Simulation summary

formula  space group  case  theory  remark  result  observed
CoF2H4O2  #12  -  r²SCAN+SOC  -  largest spin moment on one atom 2.738 μB; largest orbital moment on one atom, in size 0.106 μB  -
CoI3In  #12  -  DFT-HSE06  -  largest spin moment on one atom 2.564 μB  -
K2PuCl6  C2/m  -  DFT-PBEsol  -  largest spin moment on one atom 3.951 μB  -
CoCrO6Pr2  #148  -  PBEsol+U+SOC  -  largest spin moment on one atom 2.501 μB; largest orbital moment on one atom, in size 0.537 μB  -
MnO6Y2Zn  #12  alternating spin-up and spin-down (110) planes  DFT-HSE06  -  largest spin moment on one atom 2.927 μB  -
Eu2O3  #164  lattice fixed to that of Lu2O3  DFT-HSE06  -  largest spin moment on one atom 5.907 μB  -
Ca2CoCu2O2S2  #139  -  DFT-HSE06  -  largest spin moment on one atom 0.925 μB  -
CdMnNbO6Zn  #1  alternating spin-up and spin-down (001) planes  DFT-r2SCAN  -  largest spin moment on one atom 3.379 μB; energy relative to the ferromagnetic start 0.00 meV per Mn atom  -
HfMoO8TiZr  #16  uniaxial [010] strain of +1.6%, laterally clamped  r²SCAN+D3(BJ)  -  largest spin moment on one atom 1.192 μB; energy relative to the unstrained cell 3.028 meV/atom; uniaxial stress, positive in tension 5.583 GPa  -
RbV4O9  Ama2  -  DFT-r2SCAN  -  largest spin moment on one atom 1.740 μB  -
Cs2CuMnI5Cl  Fmm2  spins up-up-down  DFT-PBEsol  -  largest spin moment on one atom 3.555 μB; energy relative to the parallel start 2.972 meV per Mn atom  -
Ba2CaRuSe6  #87  -  mBEEF  -  largest spin moment on one atom 0.000 μB  -
CuF6Rh  #163  -  DFT-r2SCAN  -  largest spin moment on one atom 0.937 μB  -
Nb2Se8VW  #65  -  DFT-r2SCAN  doubtful  largest spin moment on one atom 1.977 μB  -
OsS2I12  C2/m  -  HISS  doubtful: the result may have an error that comes from the set-up or the analysis  largest spin moment on one atom 1.585 μB  -
CN2Ni  #63  -  MS1  -  largest spin moment on one atom 1.545 μB  -
AgMnO5P  #2  -  DFT-PBEsol  -  largest spin moment on one atom 2.407 μB  -
S8VW3  #187  -  HSE06+D3(BJ)  -  largest spin moment on one atom 1.118 μB  -
MnSe  #194  -  DFT-PBEsol  -  largest spin moment on one atom 3.731 μB  -
Cd2Fe3Ga  #123  lattice fixed to that of Fe3GaAl2  DFT-PBEsol  -  largest spin moment on one atom 1.908 μB; orbital moment of the most magnetic element 0.052 μB  -
ErAl2  Fd-3m  +2.4% biaxial strain in the (001) plane, other dimensions held  DFT-PBEsol  -  largest spin moment on one atom 2.472 μB; mean in-plane stress, positive in tension 3.517 GPa  ErAl2 (Fd-3m): ordered moment 8.3 μB (for Er, give or take 0.3, at a low temperature, by neutron diffraction, on a powder)
Sr2CrTaO6  Fm-3m  spins ferromagnetic  DFT-r2SCAN  -  largest spin moment on one atom 2.765 μB  -
CsFeLiS2  #67  UUD spin structure  DFT-HSE06  -  largest spin moment on one atom 3.406 μB  -
Ga3Np  #221  -  optPBE-vdW  -  largest spin moment on one atom 3.814 μB  ordered moment 1.56 μB (polycrystal, for Np, 237Np Mössbauer hyperfine field)
Mn2O7V2  #15  -  DFT-PBEsol  -  largest spin moment on one atom 3.844 μB  Mn2O7V2 (alpha, triclinic, P-1): ordered moment 5.19 μB (single crystal, for Mn, 4 K, single-crystal neutron diffraction refinement)
MoS6Y3  #148  -  DFT-HSE06  not the ground state  largest spin moment on one atom 2.377 μB  -
HoIO4Y2  #123  -  DFT-PBEsol  -  largest spin moment on one atom 3.831 μB  -
CrGeO3  #51  ferromagnetic  r²SCAN+rVV10  -  largest spin moment on one atom 3.220 μB  -
LiMnBiO  Pmma  -  DFT-r2SCAN  -  largest spin moment on one atom 3.449 μB  -
NaHoO2  R-3m  -  DFT-PBEsol  -  largest spin moment on one atom 3.833 μB  -
C14H12CoN2O10  #2  at 2 GPa  r²SCAN+rVV10  doubtful  largest spin moment on one atom 2.668 μB  -
B2CoO6Sr2  #12  -  BEEF-vdW  -  largest spin moment on one atom 2.622 μB  -